Simulation summary

Calculations on eta-AuSn4 [Ccce, #68] (+0.5% biaxial strain in the (001) plane) with WC yield a DOS near EF (about ±0.2 eV) of 0.458 states/eV per atom.
With GFN1-xTB (tight binding), we obtain for orthorhombic SnSi3C2Ge2 [Pmm2, #25] (+3% biaxial strain in the (001) plane) (remark: doubtful: it relaxed to a cell whose proportions differ from the given one's by over 8%) a DOS near EF (about ±0.2 eV) of 0.199 states/eV per atom, a strain energy per atom of 14.99 meV atom⁻¹ and a mean biaxial stress (tension positive) of 4.820 GPa.
With LAK, we obtain for rhombohedral Ge2C3 [R-3m, #166] a DOS near EF (about ±0.2 eV) of 0.174 states/eV per atom.
Calculations on trigonal CoPd [P3m1, #156] with RPBE yield a DOS near EF (about ±0.2 eV) of 1.041 states/eV per atom, a near-EF spin polarization of -70.88 % and a largest atomic spin magnetic moment of 2.014 μB. When CoPd (alloy, Fm-3m) is measured, the ordered moment is 2 μB (for Co, neutron diffuse scattering).
With PW91, we obtain for trigonal MnFePd [P3m1, #156] (remark: not the ground state) a DOS near EF (about ±0.2 eV) of 0.888 states/eV per atom, a mean magnitude of the group velocity on the Fermi surface of 3.116 10⁵ m/s, a near-EF spin polarization of -6.32 % and a largest atomic spin magnetic moment of 3.137 μB.
Calculations on V2O5 [I4/mmm] with LDA+U yield a DOS near EF (about ±0.2 eV) of 0.290 states/eV per atom.
Calculations on tetragonal MgMnGe [P4/nmm, #129] (-2.25% uniaxial strain along [001], other dimensions held) with GGA-PBE yield a DOS near EF (about ±0.2 eV) of 0.577 states/eV per atom, a near-EF spin polarization of -26.75 %, a largest atomic spin magnetic moment of 2.153 μB, a strain energy per atom of 4.660 meV atom⁻¹ and a tension-positive uniaxial stress of -3.994 GPa. When unstrained MgMnGe (P4/nmm) is measured, the ordered moment is 3.3 μB (for Mn, give or take 0.1, if the moments lie in the basal plane, at 2 K, by neutron diffraction).
Calculations on hexagonal ScTaGeO [P-6m2, #187] with WC yield a DOS near EF (about ±0.2 eV) of 0.759 states/eV per atom.
With GGA-PBEsol, we obtain for TiNbCr2C2 [P4mm] (on the lattice of TiWCr2C2) a DOS near EF (about ±0.2 eV) of 0.414 states/eV per atom.
Calculations on rhombohedral Cd2SeTe [R-3m, #166] with BLYP yield a DOS near EF (about ±0.2 eV) of 0.346 states/eV per atom and a mean magnitude of the group velocity on the Fermi surface of 3.870 10⁵ m/s.
With LDA, we obtain for V2CP MAX phase a DOS near EF (about ±0.2 eV) of 0.451 states/eV per atom.
Calculations on rhombohedral ScIn3B3 [R3m, #160] (+3% biaxial strain in the (0001) plane) with GGA-PBE yield a DOS near EF (about ±0.2 eV) of 0.385 states/eV per atom.
With r²SCAN, we obtain for trigonal IrCo2Ni [P3m1, #156] a DOS near EF (about ±0.2 eV) of 0.861 states/eV per atom, a mean magnitude of the group velocity on the Fermi surface of 3.300 10⁵ m/s, a near-EF spin polarization of -51.88 % and a largest atomic spin magnetic moment of 1.967 μB.
Calculations on SrCaRu2O6 [Imm2] with GGA-PBEsol yield a DOS near EF (about ±0.2 eV) of 0.539 states/eV per atom, a near-EF spin polarization of -23.10 % and a largest atomic spin magnetic moment of 0.956 μB.
Calculations on rhombohedral TaNbW5Mo [R3m, #160] with GGA-PBEsol (remark: doubtful) yield a DOS near EF (about ±0.2 eV) of 0.381 states/eV per atom.
Calculations on monoclinic PtPdNi2Si4 [Pm, #6] (+2% biaxial strain in the (010) plane, other dimensions held) with PW91 yield a DOS near EF (about ±0.2 eV) of 0.361 states/eV per atom, a strain energy per atom of 12.17 meV atom⁻¹ and a mean biaxial stress (tension positive) of 6.623 GPa.